First-principles data

When InGa3Al2P4As2 (Cm) is calculated with DFT-r2SCAN, the energy of formation is -0.5 eV/atom.

When MgTi₂Mo (P4/mmm) is calculated with SevenNet-0 (machine-learned potential) (remark: doubtful: it relaxed to a cell whose proportions differ from the given one's by over 8%), the volume is 18 Å³/atom.

When Sc4AsN3 (Pm-3m) is calculated with PET-OMAD-S (machine-learned potential), the elastic Debye temperature is 691.9 K.

We ran PET-OMAD-S (machine-learned potential) on SrCuGa (P63/mmc) and found that its volume is 23 Å³/atom.

We ran DFT-HSE06 on scheelite SrWO₄ (I4₁/a) (uniaxial strain ε = -0.75% along [110]) and found that its theoretical band gap is 6.1 eV.

We ran DFT-PBEsol on SrCdNBr (R3̄m) and found that its energy of formation is -0.8 eV/atom.

When LaCu₂Si₃ (P6/mmm) is calculated with DFT-r2SCAN (remark: without LO-TO splitting), the top optical phonon is 341 cm-1.

We ran DFT (LDA) on ScIn₃Se₄Te₂ (Cm) (remark: doubtful: it includes the strain energy of another functional's geometry) and found that its energy of formation is -0.6 eV/atom.

We ran DFT-PBEsol on BaMgO2 (P4/mmm) and found that its bulk modulus is 94 GPa.

We ran PET-OMAD-S+D3(BJ) (machine-learned potential) on BiSbSTe₂ (Cm) (uniaxial strain ε = -1% along [010]) and found that its volume is 28 Å³/atom.

We ran DFT-PBEsol on NbCoGa₂ (P4/mmm) and found that its bulk modulus is 177 GPa.

When LaZn₄ (I4/mmm) is calculated with r2SCAN+D4+SOC (remark: doubtful: it includes the strain energy of another functional's geometry), the energy of formation is -0.3 eV/atom. In the lab, LaZn4 (Cmcm) shows a formation enthalpy of -162 kJ/mol (give or take 0.031, at 298 K, by solution calorimetry in tin).

When Mg₂Zn₄S₅Te (P3) is calculated with PET-MAD-S 1.6 (machine-learned potential), the energy of formation is -1.1 eV/atom.

When ordered Sn₀.₆Si₀.₄ (Imm2) (uniaxial strain ε = -1% along [010]) is calculated with HSE12s, the volume is 28 Å³/atom.

When Ca₂PdPtH₈ (C2/m) is calculated with vdW-DF-cx, the volume is 10 Å³/atom.

We ran DFT-PBEsol on MgY₃O (Pm3̄m) (remark: without LO-TO splitting) and found that its top optical phonon is 370 cm-1.

We ran DFT-HSE06 on CuZn₂GaS₄ (I4̄) and found that its theoretical band gap is 2.5 eV.

When IrN₂ (P2₁/c) (+2.4% (010) biaxial strain) is calculated with CHGNet 0.3.0 (machine-learned potential) (remark: doubtful; without LO-TO splitting), the top optical phonon is 881 cm-1.

We ran MS0 on TbAgTe₂ (P4̄2₁m) and found that its theoretical band gap is 0.3 eV.

We ran DFT-PBEsol on Ba₂YO₃F (P4/nmm) and found that its mean electron mass is 0.70 m_e.

We ran DFT-r2SCAN on Li₃Ga₃SSe₅ (Cm) and found that its density of states within about 0.4 eV of the Fermi level is 0.441 states/eV per atom.

When Sr3In4O9 (R32) is calculated with AM05 (remark: doubtful: it includes the strain energy of another functional's geometry), the energy of formation is -2.0 eV/atom.

We ran MS-PBEl on CoPtGe₂Si₂ (R3̄m) and found that its energy of formation is -0.3 eV/atom.

When Ca₃LaFe₄C₄ (I4mm) is calculated with HISS, the density of states within about 0.4 eV of the Fermi level is 0.317 states/eV per atom.